Task: estimate the DFT-HSE06 result for CdFe6Ga (space group P4/mmm) (remark: doubtful: it relaxed to a cell whose proportions differ from the given one's by over 8%).
Answer: DOS within ~0.2 eV of EF 0.246 states/eV per atom, near-EF spin polarization 0.38 %, modulus of rigidity (Hill average) 53.49 GPa, Young's modulus (Voigt–Reuss–Hill average) 140.4 GPa, single-crystal elastic constant C11 225.1 GPa and single-crystal elastic constant C12 31.36 GPa

Task: estimate the BEEF-vdW result for niobium(II) sulfide (space group P-6m2) (+2% (10-10) biaxial strain).
Answer: DOS within ~0.2 eV of EF 0.683 states/eV per atom, mean Fermi speed 5.356 10⁵ m/s, E(ε) − E(0) 12.61 meV per atom and mean in-plane normal stress in the tension-positive convention 6.380 GPa

Task: estimate the DFT-HSE06 result for Ba4Ca2SnGeTe8 (space group C2/m) (+1.5% shear strain between [001] and [010]).
Answer: theoretical band-gap energy 2.1 eV

Task: estimate the DFT-r2SCAN result for F6Rb3Sb (space group R3) (biaxially strained by +2% in the (0001) plane, cell otherwise fixed).
Answer: E(ε) − E(0) 2.558 meV per atom and mean in-plane normal stress in the tension-positive convention 1.345 GPa

Q: What does DFT-PBEsol give for O6Pb3Sc2 (space group I4/mmm)?
A: The minimum optical phonon frequency ω_min at the Γ point (imaginary modes negative) is -87.04 1/cm.

Task: estimate the PET-OMAD-S (machine-learned potential) result for HgNa (space group Pm-3m).
Answer: V/N 24 Å3/atom
As measured, HgNa (Cmcm) has a volume of 25.26 Å³/atom (diffraction).

Task: estimate the MACE-MPA-0 (machine-learned potential) result for BaGa2IrPt (space group I-4m2).
Answer: V/N 21 Å3/atom

Q: What does DFT-PBEsol give for Ag3Ba2NiSi2 (space group P3m1) (2 GPa)?
A: The V/N is 22 Å3/atom.

Q: What does PET-OMat-S (machine-learned potential) give for Ba5Mg (space group P4/mmm)?
A: The ΔEf is 0.0 eV per atom.

Q: What does DFT-r2SCAN give for HgMgPdZr (space group F-43m)?
A: The single-crystal elastic constant C44 is 47.34 GPa, the Poisson's ratio (Hill) is 0.372, the aggregate compressional wave velocity VP is 4.108 km s⁻¹, the transverse sound velocity vt of the polycrystalline aggregate is 1.854 km s⁻¹ and the elastic Debye temperature θD is 233.8 K.

Q: What does evGW0@r²SCAN give for MgO3Zn2 (space group P3m1)?
A: The theoretical Eg^dir is 3.466 eV.
When MgO3Zn2 (alloy, P63mc) is measured, the band gap is 3.99 eV (film, optical transmission).

Task: estimate the DFT-r2SCAN result for Au3Cd (space group I4/mmm) ([110] axis strained by +2%, remaining dimensions unchanged).
Answer: theoretical band-gap energy 0.0 eV

Task: estimate the HSE03 result for Sc3Zn2In (space group P4/mmm).
Answer: DOS within ~0.2 eV of EF 0.488 states/eV per atom

Q: What does PET-OMat-S (machine-learned potential) give for FePt3Ni3 (space group R3m) (remark: without LO-TO splitting)?
A: The top zone-centre optical mode is 273 1/cm.

Q: What does AM05 give for Cu2CdGeTe4 (space group P1)?
A: The theoretical band-gap energy is 0.0 eV.

Q: What does DFT-r2SCAN give for InBAsSb (space group P4/mmm)?
A: The elastic Debye temperature θD is 279.5 K.